scheelite LiGdF$_4$ was studied in RPBE, where its isotropic shear modulus equals 28.8 GPa, its isotropic Young's modulus equals 75.4 GPa, its isotropic Poisson's ratio equals 0.309, its elastic constant C11 equals 100 GPa, its elastic constant C12 equals 41.6 GPa and its elastic constant C13 equals 47.3 GPa. Within BLYP, diamond cubic Si is found to have an isotropic shear modulus of 63.7 GPa, an isotropic Young's modulus of 150 GPa, an isotropic Poisson's ratio of 0.180, an elastic constant C11 of 145 GPa, an elastic constant C12 of 44.9 GPa and an elastic constant C13 of 44.9 GPa. Measurements on it find a shear modulus of 65 GPa (single crystal, approximate), a Young's modulus of 161 GPa (polycrystal, approximate value), a Poisson's ratio of 0.28 (diamond cubic, 300 K, (100) orientation), a C11 of 167.4 GPa (diamond structure, elastic wave velocity), a C12 of 63.9 GPa (diamond cubic, single crystal, 300 K, picosecond acoustics phonon imaging) and a C13 of 67.4 GPa (single crystal, sample axes, axes 1 and 2 not cube axes, laser ultrasonics group velocity). Within optB86b-vdW, B1 SrSe is found to have an isotropic shear modulus of 29.3 GPa, an isotropic Young's modulus of 72.1 GPa, an isotropic Poisson's ratio of 0.232, an elastic constant C11 of 107 GPa, an elastic constant C12 of 13.7 GPa and an elastic constant C13 of 13.7 GPa. LaNiO2 (P4/mmm) was studied in B3LYP, where its isotropic shear modulus equals 60.2 GPa, its isotropic Young's modulus equals 159 GPa, its isotropic Poisson's ratio equals 0.318, its elastic constant C11 equals 288 GPa, its elastic constant C12 equals 140 GPa and its elastic constant C13 equals 51.4 GPa. Nb$_4$AlC$_3$ MAX phase was studied in AM05, where its isotropic shear modulus equals 158 GPa, its isotropic Young's modulus equals 385 GPa, its isotropic Poisson's ratio equals 0.222, its elastic constant C11 equals 454 GPa, its elastic constant C12 equals 132 GPa and its elastic constant C13 equals 138 GPa. As measured, it has a shear modulus of 127 GPa (413 MAX phase), a Young's modulus of 306 GPa (413 MAX phase) and a Poisson's ratio of 0.2 (413 MAX phase). MgIn2S4 (Imma) was studied in r²SCAN+D3, where its isotropic shear modulus equals 29.2 GPa, its isotropic Young's modulus equals 77.7 GPa and its isotropic Poisson's ratio equals 0.332. Within vdW-DF-cx, InVO4 (Cmcm) is found to have an isotropic shear modulus of 41.7 GPa, an isotropic Young's modulus of 107 GPa, an isotropic Poisson's ratio of 0.278, an elastic constant C11 of 200 GPa, an elastic constant C12 of 62.6 GPa and an elastic constant C13 of 72.3 GPa. Within revPBE+D3, α-BeO is found to have an isotropic shear modulus of 159 GPa, an isotropic Young's modulus of 384 GPa, an isotropic Poisson's ratio of 0.207, an elastic constant C11 of 446 GPa, an elastic constant C12 of 125 GPa and an elastic constant C13 of 84.5 GPa. Measurements on it find a shear modulus of 167 GPa (wurtzite), a Young's modulus of 310 GPa (ceramic, 98% BeO), a Poisson's ratio of 0.201 (isotropic average of measured elastic constants), a C11 of 470 GPa (bromellite), a C12 of 126.5 GPa (bromellite, single crystal) and a C13 of 88 GPa (bromellite). NaCaB$_5$O$_6$(OH)$_6$·5H$_2$O (P$\bar{1}$) was studied in PBE0, where its isotropic shear modulus equals 17.6 GPa, its isotropic Young's modulus equals 44.7 GPa, its isotropic Poisson's ratio equals 0.272, its elastic constant C11 equals 72.9 GPa, its elastic constant C12 equals 14.4 GPa and its elastic constant C13 equals 14.8 GPa. TbN (Fm-3m) was studied in r²SCAN, where its isotropic shear modulus equals 129 GPa, its isotropic Young's modulus equals 310 GPa, its isotropic Poisson's ratio equals 0.199, its elastic constant C11 equals 351 GPa, its elastic constant C12 equals 81.3 GPa and its elastic constant C13 equals 81.3 GPa. γ-Ge3N4 (Fd-3m) was studied in PBE+D3, where its isotropic shear modulus equals 164 GPa, its isotropic Young's modulus equals 396 GPa, its isotropic Poisson's ratio equals 0.206, its elastic constant C11 equals 366 GPa, its elastic constant C12 equals 154 GPa and its elastic constant C13 equals 154 GPa. When it is measured, the shear modulus is 141 GPa (γ, spinel, nanoindentation). ceria (CeO$_2$) was studied in HSE06, where its isotropic shear modulus equals 82.7 GPa, its isotropic Young's modulus equals 219 GPa, its isotropic Poisson's ratio equals 0.325, its elastic constant C11 equals 402 GPa, its elastic constant C12 equals 111 GPa and its elastic constant C13 equals 111 GPa. When it is measured, the shear modulus is 82.7 GPa (cubic fluorite, ceramic, ultrasonic shear sound speed and XRD density), the Young's modulus is 249 GPa (fluorite, polycrystal, 298 K), the Poisson's ratio is 0.3 (fluorite), the C11 is 403 GPa (fluorite, single crystal, 298 K) and the C12 is 105 GPa (fluorite, single crystal, 298 K). Within revTPSS, Ba$_2$YCu$_3$O$_7$ (Pmmm) is found to have an isotropic shear modulus of 63.2 GPa, an isotropic Young's modulus of 163 GPa, an isotropic Poisson's ratio of 0.286, an elastic constant C11 of 236 GPa, an elastic constant C12 of 123 GPa and an elastic constant C13 of 70.4 GPa. As measured, it has a shear modulus of 63.1 GPa (corrected for porosity, extrapolated to 0 K, by ultrasonic pulse-echo measurement, on a polycrystal), a Young's modulus of 182 GPa (orthorhombic, 300 K, self-flux grown, AFM force spectroscopy) and a Poisson's ratio of 0.163 (4.2% porosity). Within r²SCAN, Mo (Im-3m) is found to have an isotropic shear modulus of 127 GPa, an isotropic Young's modulus of 330 GPa, an isotropic Poisson's ratio of 0.299, an elastic constant C11 of 495 GPa, an elastic constant C12 of 163 GPa and an elastic constant C13 of 163 GPa. Measurements on Mo (Im-3m) find a shear modulus of 125.6 GPa (bcc, polycrystal, 293 K), a Young's modulus of 320 GPa (bcc, 293 K), a Poisson's ratio of 0.31 (293 K), a C11 of 460 GPa (bcc) and a C12 of 176 GPa (bcc). Within AM05, HoMnO3 (P63cm) is found to have an isotropic shear modulus of 75.5 GPa, an isotropic Young's modulus of 197 GPa, an isotropic Poisson's ratio of 0.302, an elastic constant C11 of 226 GPa, an elastic constant C12 of 108 GPa and an elastic constant C13 of 130 GPa. Within SCAN, PbBrF (P4/nmm) is found to have an isotropic shear modulus of 17.0 GPa, an isotropic Young's modulus of 44.7 GPa, an isotropic Poisson's ratio of 0.312, an elastic constant C11 of 78.5 GPa, an elastic constant C12 of 38.2 GPa and an elastic constant C13 of 33.4 GPa. MnB$_4$ (P2$_1$/c) was studied in BLYP, where its isotropic shear modulus equals 220 GPa, its isotropic Young's modulus equals 507 GPa, its isotropic Poisson's ratio equals 0.151, its elastic constant C11 equals 468 GPa, its elastic constant C12 equals 73.2 GPa and its elastic constant C13 equals 77.3 GPa. Within AM05, rock-salt VN (Fm-3m) is found to have an isotropic shear modulus of 172 GPa, an isotropic Young's modulus of 443 GPa, an isotropic Poisson's ratio of 0.287, an elastic constant C11 of 686 GPa, an elastic constant C12 of 177 GPa and an elastic constant C13 of 177 GPa. Measurements on VN (Fm-3m) find a shear modulus of 159 GPa (isotropic average) and a Young's modulus of 357 GPa (NaCl type). Measurements on VN (Fm-3m) find a Poisson's ratio of 0.256 (film, VRH average of measured elastic constants) and a C12 of 135 GPa (film, line-focus acoustic microscopy). Measurements on VN (cubic, Fm-3m) find a C11 of 537 GPa (epitaxial single-crystal film on MgO(001), 2.6 um thick, SAW velocity directional variation). Th3P4-type Hf$_3$N$_4$ was studied in PBEsol, where its isotropic shear modulus equals 147 GPa, its isotropic Young's modulus equals 370 GPa, its isotropic Poisson's ratio equals 0.255, its elastic constant C11 equals 460 GPa, its elastic constant C12 equals 148 GPa and its elastic constant C13 equals 148 GPa. NbRh$_3$ (Pm$\bar{3}$m) was studied in BEEF-vdW, where its isotropic shear modulus equals 142 GPa, its isotropic Young's modulus equals 354 GPa, its isotropic Poisson's ratio equals 0.252, its elastic constant C11 equals 377 GPa, its elastic constant C12 equals 169 GPa and its elastic constant C13 equals 169 GPa. Within vdW-DF3-opt2, dolomite CaMg(CO$_3$)$_2$ (R$\bar{3}$) is found to have an isotropic shear modulus of 46.9 GPa, an isotropic Young's modulus of 121 GPa, an isotropic Poisson's ratio of 0.291, an elastic constant C11 of 207 GPa, an elastic constant C12 of 70.1 GPa and an elastic constant C13 of 61.1 GPa. Experiment gives it a shear modulus of 45 GPa (dolomite, isotropic polycrystalline average), a Young's modulus of 116.6 GPa (dolomite), a Poisson's ratio of 0.3 (dolomite, isotropic polycrystalline average), a C11 of 205 GPa (dolomite), a C12 of 68.5 GPa (Brillouin scattering) and a C13 of 57.4 GPa (dolomite). Within revPBE, rock-salt ZrC is found to have an isotropic shear modulus of 158 GPa, an isotropic Young's modulus of 382 GPa, an isotropic Poisson's ratio of 0.205, an elastic constant C11 of 444 GPa, an elastic constant C12 of 102 GPa and an elastic constant C13 of 102 GPa. In the lab, it shows a shear modulus of 172 GPa (single crystal, 298 K), a Young's modulus of 400 GPa (298 K), a Poisson's ratio of 0.19 (cubic), a C11 of 472 GPa (rock salt, single crystal) and a C12 of 98.7 GPa (cubic, single crystal, 298 K). α-BiFeO$_3$ was studied in rVV10, where its isotropic shear modulus equals 35.6 GPa, its isotropic Young's modulus equals 96.3 GPa, its isotropic Poisson's ratio equals 0.352, its elastic constant C11 equals 209 GPa, its elastic constant C12 equals 123 GPa and its elastic constant C13 equals 56.5 GPa. In the lab, it shows a C11 of 215 GPa (by acoustic pump-probe spectroscopy, on a single crystal). Within PBE, fluorite ThO$_2$ is found to have an isotropic shear modulus of 87.4 GPa, an isotropic Young's modulus of 227 GPa, an isotropic Poisson's ratio of 0.298, an elastic constant C11 of 351 GPa, an elastic constant C12 of 106 GPa and an elastic constant C13 of 106 GPa. Experiment gives it a shear modulus of 98.07 GPa (ceramic, 303 K, porosity 1.7%, density 9530 kg/m3), a Young's modulus of 250 GPa (298 K, isotropic average from single-crystal elastic constants), a Poisson's ratio of 0.28 (303 K, density 9700 kg/m3), a C11 of 367 GPa (fluorite, single crystal) and a C12 of 106 GPa (fluorite, single crystal, 300 K, ultrasonic pulse-echo). calcite CaCO3 (R-3c) was studied in LDA, where its isotropic shear modulus equals 34.2 GPa, its isotropic Young's modulus equals 91.3 GPa, its isotropic Poisson's ratio equals 0.335, its elastic constant C11 equals 175 GPa, its elastic constant C12 equals 76.4 GPa and its elastic constant C13 equals 70.5 GPa. When it is measured, the shear modulus is 31.8 GPa, the Young's modulus is 85 GPa (calcite), the Poisson's ratio is 0.317 (calcite), the C11 is 148.06 GPa (calcite, single crystal, 300 K), the C12 is 53.9 GPa (calcite) and the C13 is 53.5 GPa (calcite). Within revPBE+D3, B31 NiSi is found to have an isotropic shear modulus of 86.1 GPa, an isotropic Young's modulus of 223 GPa, an isotropic Poisson's ratio of 0.294, an elastic constant C11 of 294 GPa, an elastic constant C12 of 181 GPa and an elastic constant C13 of 89.2 GPa. Experiment gives NiSi (Pnma) a Young's modulus of 132 GPa (average in polycrystalline thin film). Within vdW-DF2, PrFe$_4$P$_{12}$ (Im$\bar{3}$) is found to have an isotropic shear modulus of 96.8 GPa, an isotropic Young's modulus of 226 GPa, an isotropic Poisson's ratio of 0.167, an elastic constant C11 of 245 GPa, an elastic constant C12 of 46.9 GPa and an elastic constant C13 of 46.9 GPa. AlB2-type CrB2 (P6/mmm) was studied in LAK, where its isotropic shear modulus equals 214 GPa, its isotropic Young's modulus equals 496 GPa, its isotropic Poisson's ratio equals 0.158, its elastic constant C11 equals 646 GPa, its elastic constant C12 equals 109 GPa and its elastic constant C13 equals 80.2 GPa. Measurements on it find a shear modulus of 175 GPa (single crystal, 300 K, rectangular parallelepiped resonance), a Young's modulus of 540 GPa, a Poisson's ratio of 0.207 (300 K, Hill average of measured elastic constants), a C11 of 583.7 GPa (single crystal, 300 K, rectangular parallelepiped resonance), a C12 of 117.3 GPa (single crystal, 300 K, rectangular parallelepiped resonance) and a C13 of 119.7 GPa (single crystal, 300 K, rectangular parallelepiped resonance). Within LDA, YAP (YAlO$_3$) is found to have an isotropic shear modulus of 125 GPa, an isotropic Young's modulus of 315 GPa, an isotropic Poisson's ratio of 0.258, an elastic constant C11 of 321 GPa, an elastic constant C12 of 143 GPa and an elastic constant C13 of 146 GPa. hercynite (FeAl$_2$O$_4$) was studied in PBE0, where its isotropic shear modulus equals 86.6 GPa, its isotropic Young's modulus equals 228 GPa, its isotropic Poisson's ratio equals 0.317, its elastic constant C11 equals 274 GPa, its elastic constant C12 equals 174 GPa and its elastic constant C13 equals 174 GPa. Measurements on FeAl2O4 (Fd-3m) find a shear modulus of 84 GPa (hercynite spinel), a Poisson's ratio of 0.324 (spinel, 298 K, Hill average from single-crystal constants, ultrasonic pulse), a C11 of 266 GPa (hercynite, spinel, single crystal, 298 K) and a C12 of 182.5 GPa (hercynite, spinel, single crystal, 298 K). KF (Fm-3m) was studied in PBEsol, where its isotropic shear modulus equals 18.1 GPa, its isotropic Young's modulus equals 45.9 GPa, its isotropic Poisson's ratio equals 0.269, its elastic constant C11 equals 69.7 GPa, its elastic constant C12 equals 14.8 GPa and its elastic constant C13 equals 14.8 GPa. In experiments on it, the shear modulus is 16.4 GPa, the Young's modulus is 41 GPa, the Poisson's ratio is 0.28, the C11 is 65.6 GPa (single crystal, 300 K) and the C12 is 15.2 GPa (cubic, single crystal, 295 K). Within r²SCANh, LuNi2B2C (I4/mmm) is found to have an isotropic shear modulus of 81.2 GPa, an isotropic Young's modulus of 215 GPa, an isotropic Poisson's ratio of 0.325, an elastic constant C11 of 302 GPa, an elastic constant C12 of 169 GPa and an elastic constant C13 of 147 GPa. In experiments on it, the C11 is 293.9 GPa (77 K, ultrasonic phase method) and the C12 is 163.4 GPa (77 K, ultrasonic phase method).